Computed values

According to PET-OMAD-S (machine-learned potential), LiMoSe2 (R-3m) has a volume per atom of 17.0 Å3/atom. At the PBE+D3(BJ) level, WTaS2Se2 (P3m1, no. 156) (-0.75% uniaxial deformation along [11-20]) shows a volume per atom of 19.2 Å3/atom. Experimentally, ZrN (Fm-3m) at ambient pressure has a volume of 11.99 Å³/atom (diffraction). According to PBEsol, zirconium nitride (Fm-3m, no. 225) (P = 9 GPa) has a volume per atom of 11.4 Å3/atom. In the lab, unstrained SiC (F-43m) shows a volume of 10.35 Å³/atom (diffraction). At the PBE level, 3C-SiC (F-43m) (+2% biaxial strain in the (001) plane) shows a volume per atom of 10.7 Å3/atom. Experiment gives unstrained Cs2LiYCl6 (Fm-3m) a volume of 28.82 Å³/atom (diffraction). At the r²SCAN level, CLYC (CLYC) (+2% uniaxial deformation along [110]) shows a volume per atom of 29.2 Å3/atom. According to MACE-MPA-0 (machine-learned potential), Co3RhSi4 (R3, no. 146) (biaxial ε_∥ = +1.6%, (0001) plane) has a volume per atom of 11.7 Å3/atom. At the AM05 level, AlYN2 (R-3m, no. 166) shows a volume per atom of 11.4 Å3/atom. According to PBEsol, ordered SnS0.5Se0.5 (Pmm2, no. 25) (-1% uniaxial deformation along [010]) has a volume per atom of 25.0 Å3/atom. According to PBEsol, MoWP2As2 (Cm, no. 8) (biaxial ε_∥ = -1%, (100) plane) has a volume per atom of 15.4 Å3/atom. At the PBEsol level, AlTl2In3Sb6 (C222, no. 21) shows a volume per atom of 34.3 Å3/atom. According to PBEsol+D3(BJ), chalcopyrite copper gallium telluride (I-42d, no. 122) has a volume per atom of 26.3 Å3/atom. According to PET-OMAD-S (machine-learned potential), Sn2STe (P4/mmm) has a volume per atom of 27.7 Å3/atom. According to PET-OMAD-S (machine-learned potential), PbSc2Te4 (Pnma, no. 62) has a volume per atom of 29.5 Å3/atom. At the PBEsol level, Hf2N2O (Cmc21) shows a volume per atom of 19.9 Å3/atom. At the BLYP level, AlNiAg2 (P3m1, no. 156) (P = 2.5 GPa) shows a volume per atom of 16.2 Å3/atom. According to MACE-MPA-0 (machine-learned potential), FePd (R-3m) (at 3 GPa) has a volume per atom of 13.8 Å3/atom.